{"compound": "CdCr3S4", "space_group": "Pmn21", "method": "r²SCAN", "net moment [μB per atom]": 0.00}
{"compound": "CrV₂C₂", "space_group": "I4/mmm, no. 139", "method": "r²SCAN", "density [g/cm³]": 5.74, "cohesive energy [eV/atom]": 6.05, "states at Fermi level [per eV per atom]": 0.431}
{"compound": "SnTiO₄", "space_group": "P2₁/c, no. 14", "method": "r2SCAN+rVV10", "volume [Å³ per atom]": 11.2}
{"compound": "AlIn₂As₃", "space_group": "Cmc2₁, no. 36", "method": "r2SCAN+rVV10", "bulk modulus [GPa]": 66}
{"compound": "CrNb4Se8", "space_group": "P63/mmc", "system": "double counting: fixed, kelvin: 600", "method": "r2SCAN+DMFT at 600 K with a fixed double counting, paramagnetic", "paramagnet's gap by DMFT [eV]": 0.0, "paramagnet's largest lasting local moment along one axis by DMFT [μB]": 3.05, "largest instantaneous local moment along one axis by DMFT [μB]": 3.32}
{"compound": "Cr₄FeLiS₈", "space_group": "P1̄, no. 2", "method": "r²SCAN", "net moment [μB per atom]": 0.50}
{"compound": "Ru₄₀MoSi₃₉", "space_group": "I4/m, no. 87", "method": "r²SCAN", "remark": "the magnetic order is undecided", "largest atomic moment [μB]": 1.30, "magnetisation [T]": 0.02, "size of the spin polarisation at Fermi level [%]": 13, "lead of parallel spins over the best other order [meV per magnetic atom]": 0.0}
{"compound": "Co2MnO5(OH)", "space_group": "P1", "method": "HSE", "theoretical least direct gap [eV]": 2.45}
{"compound": "K₂Mg₂Al₂OHF₁₁", "space_group": "P2₁2₁2₁, no. 19", "method": "r²SCAN", "theoretical band gap [eV]": 6.40}
{"compound": "Cu₂Ca₂Te₃", "space_group": "Pnma, no. 62", "method": "r²SCAN", "density [g/cm³]": 5.31, "energy above competing phases [meV/atom]": 98, "cohesive energy [eV/atom]": 3.71}
{"compound": "NaCl-type lithium bromide", "method": "r²SCAN", "net moment [μB per atom]": 0.00}
{"compound": "HoLiGe", "space_group": "P6̄2m, no. 189", "system": "(112̄1) surface plane, another cut of the same face", "method": "r²SCAN", "surface energy [J/m²]": 1.27}
{"compound": "Au₂Co₂O₅", "space_group": "C2/m, no. 12", "method": "r2SCAN+U", "remark": "the magnetic order is undecided", "largest atomic moment [μB]": 2.49, "magnetisation [T]": 0.34, "size of the spin polarisation at Fermi level [%]": 69, "lead of parallel spins over the best other order [meV per magnetic atom]": 0.0}
{"compound": "Sn₂W₃", "space_group": "P4/mmm, no. 123", "method": "r²SCAN", "energy of formation [eV per atom]": 0.34}
{"compound": "dysprosium vanadate", "space_group": "P2₁/c, no. 14", "measured": "DyVO4 (I41/amd): band gap 3.65 eV (powder, diffuse reflectance)", "method": "HSE", "remark": "4f levels left out", "theoretical band gap [eV]": 4.90}
{"compound": "FeCuErSrO₅", "space_group": "P4mm, no. 99", "method": "r2SCAN+U", "remark": "4f moments left out", "net moment [μB per atom]": 0.00}